Simulation summary

Au$_2$Al$_2$SeS$_3$ (#5); HSE (remark: without LO-TO splitting); top optical phonon: 436 cm⁻¹
VS2 (Pa-3); MACE-MPA-0 (machine-learned potential) (remark: without LO-TO splitting); top optical phonon: 273 cm⁻¹ [measured: VS2 (P-3m1): highest zone-centre phonon 390 cm⁻¹ (powder, 5 K, far-infrared absorption in a CsI pellet)]
hafnium trisulfide (HfS$_3$) (#11), +4.5% strain along the [010] axis, no transverse cell relaxation; HSE06+D3 (remark: without LO-TO splitting); top optical phonon: 556 cm⁻¹ [measured: unstrained HfS3 (ZrSe3 type, P21/m): highest zone-centre phonon 525 cm⁻¹ (Bu mode, S-S pair stretch, infrared transmission)]
In$_6$P$_2$AsSb$_3$ (#156); r²SCAN (remark: without LO-TO splitting); top optical phonon: 309 cm⁻¹
InZnGaAl2 (I4mm); GGA-PBEsol (remark: without LO-TO splitting); top optical phonon: 281 cm⁻¹
SnSbTe$_3$ (#11); r²SCAN+rVV10 (remark: without LO-TO splitting); top optical phonon: 172 cm⁻¹
Li$_2$HgBr$_4$ (#121), at 1 GPa; GGA-PBEsol (remark: without LO-TO splitting); top optical phonon: 344 cm⁻¹
lead diselenide (PbSe$_2$) (#58); GGA-PBEsol (remark: without LO-TO splitting); top optical phonon: 264 cm⁻¹